DFT results

crystal	space group	case	functional	remark	result	experiment
GeSiW	Pmmn, no. 59	(010) surface plane, 4.0 Å thick film	LDA	-	work function 4.7 eV	-
AsIn₃P₂	I-4m2, no. 119	-	r²SCAN	-	calculated band gap 0.7 eV	-
Cu₂NiSn	Pmn2₁, no. 31	(100) surface plane, 4.3 Å thick film	GGA-PBEsol	-	density of states within about 0.2 eV of the Fermi level 0.608 states/eV per atom	-
NbO₄Ti	Cmmm, no. 65	(010) surface plane, 3.4 Å thick film	GGA-PBE	-	mean distance to the nearest neighbour 1.954 Å; distance between the film's outermost nuclei 2.549 Å; shortest distance between two atoms 1.945 Å	-
Fe2Co3Ag3	P4mm	-	GGA-PBEsol	-	lattice constant a 3.819 Å; lattice constant c 7.184 Å	-
HfPt₃S₃Se₅	Pm, no. 6	two-dimensional (2D) nanosheet, N = 2 layers	HSE	doubtful	electron affinity 4.6 eV	-
Al4P2AsSb	Pmm2	-	PET-MAD-S 1.6+D3(BJ) (machine-learned potential)	-	volume 23 Å³/atom	-
CoCuV	Imm2, no. 44	(010) surface plane, 3.5 Å thick film	GGA-PBEsol	-	density of states at the Fermi level 1.275 states/eV per atom	-
Sn3SiGe2C6	Cm	Ga substituting for Ge, 1 in 6	GGA-PBE	-	lattice constant a 5.903 Å; lattice constant b 10.21 Å; lattice constant c 5.926 Å; mean distance from the doped site to its 4 nearest neighbours 2.109 Å; change in volume per atom 0.140 %	-
chalcopyrite silver gallium sulfide	I-42d, no. 122	(110) surface plane, 10.0 Å thick film	GGA-PBEsol	-	electron affinity 4.4 eV	-
MgPbS₆Zr₂	Pm, no. 6	-	GGA-PBEsol	-	calculated widest gap near the Fermi level 1.377 eV; calculated gap between filled and empty levels 1.377 eV	-
AlAs₆Ga₆InP₂	Cm, no. 8	-	PBE+D3	-	formation energy -0.4 eV/atom	-
AsGaInP	Cm, no. 8	V_As× center (next to 1 Ga and 3 In), 36-atom supercell, referenced to the pure elements	PET-OMAD-S (machine-learned potential)	-	formation energy 2.0 eV	-
Ge₄SSeTe₂	Cm, no. 8	(010) surface plane, 8.0 Å thick film	GGA-PBEsol	-	mean distance to the nearest neighbour 2.569 Å; distance between the film's outermost nuclei 6.432 Å; shortest distance between two atoms 2.372 Å	-
zinc-blende GaP	F-43m	(110) surface, 3.9 Å film	LDA	-	electron affinity 4.0 eV	electron affinity = 3.45 eV (single crystal, (110) face, cleaved surface, approximate preliminary value, photoemission)
FeIr₃	Pm-3m, no. 221	-	GGA-PBEsol	doubtful	lattice constant a 3.746 Å	a = 3.792 Å (chengdeite)
Al₁₆As₄N₁₁P	I-42m, no. 121	-	GGA-PBE	-	lattice constant a 9.568 Å; lattice constant c 9.631 Å	-
ordered WS₁.₅Te₀.₅	P3m1, no. 156	-	rev-vdW-DF2	-	calculated widest gap near the Fermi level 0.498 eV; calculated gap between filled and empty levels 0.498 eV	-
hcp iron	-	-	EAM (force field)	-	volume 12 Å³/atom	Fe (Im-3m): volume = 11.64 Å³/atom (10 K, diffraction)
TaGeSi	I4mm	-	GGA-PBE	-	density of states within about 0.4 eV of the Fermi level 0.276 states/eV per atom	-
β-manganese pyrovanadate	C2/m, no. 12	In_Mn center, 1 out of 6	GGA-PBE	not the ground state	calculated gap between filled and empty levels 0.000 eV	-
Cl₅CsSn₂	I4/mcm, no. 140	-	PET-OMAD-S (machine-learned potential)	-	volume 29 Å³/atom	volume = 30.91 Å³/atom (diffraction)
Mg2Hg	Pnma	(100) surface, 6.1 Å film	MACE-MPA-0 (machine-learned potential)	-	surface energy 0.6 J/m2	-
NbTe₄W	P-6m2, no. 187	Nbᵢ× center, 24-atom supercell, referenced to the pure elements	LDA	doubtful: it includes the strain energy of another functional's geometry	formation energy 1.1 eV	-
Co	Fm-3m	(001) surface, 5.2 Å film	revPBE	-	magnetic moment 1.8 μB/atom	-
bismuth selenochloride (BiSeCl)	Pnma, no. 62	(001) surface plane, 7.8 Å thick film	GGA-PBE	-	ionization potential 6.1 eV	-
GaAl2Sb2As	Imm2	(100) surface, 8.6 Å film	r2SCAN+D3(BJ)	-	calculated band gap 1.2 eV	-
Al3GaAs4	P-43m	-	revPBE	-	volume 24 Å³/atom	-
Co2Ni	P-3m1	-	vdW-DF2	-	magnetic moment 1.3 μB/atom	-
Al₂GaO₁₂Tl₃Zn₃	Cm, no. 8	-	GGA-PBE	-	electron effective mass 0.18 m_e	-
Al₃AsInSb₃	R3m, no. 160	Cd_In center, 1 out of 4	vdW-DF2	doubtful	net spin moment of the cell 0.000 μB; largest spin moment on one atom 0.000 μB	-
CuGaSeTe	Cc, no. 9	(010) surface plane, 8.3 Å thick film	GGA-PBE	-	ionization potential 5.0 eV	-